formula & space group & case & experiment & method & remark & result \\
\hline
HfW2TiSi4 & Pm & - & - & PBEsol & without LO-TO splitting & highest zone-center phonon 430 cm⁻¹ \\
In2AgAsSe2 & I-4m2 & - & - & MN15-L & - & calculated smallest direct gap 0.169 eV \\
NiSc2Mg2 & I4/mmm & ε_biax = -2% in the (001) plane & - & r2SCAN & - & volume 20.0 Å³ per atom \\
TiTaZrSi6 & P2 & - & - & BLYP & - & formation energy -0.20 eV per atom \\
Ca3FeCu2O6 & C2/m & - & - & PBEsol & - & energy of mixing from CaCuO2 and CaFeO2 in the P4/mmm structure -22.78 meV/atom; Poisson's ratio (Hill average) 0.288; longitudinal speed of sound in a polycrystal 6.749 km/s; transverse speed of sound in a polycrystal 3.684 km/s; elastic Debye temperature 541.0 K \\
AgAuCaBa & Amm2 & - & - & PET-OMAD-S (machine-learned potential) & - & volume 29.0 Å³ per atom \\
Ca4AsSe2Cl & I4/mmm & - & - & PBEsol & doubtful & electron effective mass 0.39 electron masses \\
GaAs & - & - & volume 22.59 Å³/atom (diffraction) & PET-OMat-S (machine-learned potential) & - & volume 23.8 Å³ per atom \\
In3AuTi4 & P4/mmm & - & - & SevenNet-l3i5 (machine-learned potential) & - & volume 18.8 Å³ per atom \\
Ga7AlN5As3 & P3m1 & -4.5% biaxial strain in the (0001) plane, other dimensions held & - & HSEsol & - & calculated band gap 0.00 eV \\
SnInCu2Ni2 & I4mm & - & - & r2SCAN & - & formation energy -0.03 eV per atom \\
sinoite (Si2N2O) & - & ε_biax = +4.5% in the (001) plane & unstrained Si2N2O (Cmc21): volume 11.70 Å³/atom (diffraction) & PBEsol & - & volume 12.9 Å³ per atom \\
Sc4La & I4/mmm & +1.2% axial strain in the [001] direction & - & PBEsol & without LO-TO splitting & highest zone-center phonon 205 cm⁻¹ \\
MgCa2O3 & Immm & under 3 GPa & - & HSE06 & - & calculated smallest direct gap 6.036 eV \\
Ag4ZrMg3 & P4/mmm & - & - & MACE-MPA-0 (machine-learned potential) & without LO-TO splitting & highest zone-center phonon 218 cm⁻¹ \\
PtMgCdSb & F-43m & - & - & HSE06 & without LO-TO splitting & highest zone-center phonon 185 cm⁻¹ \\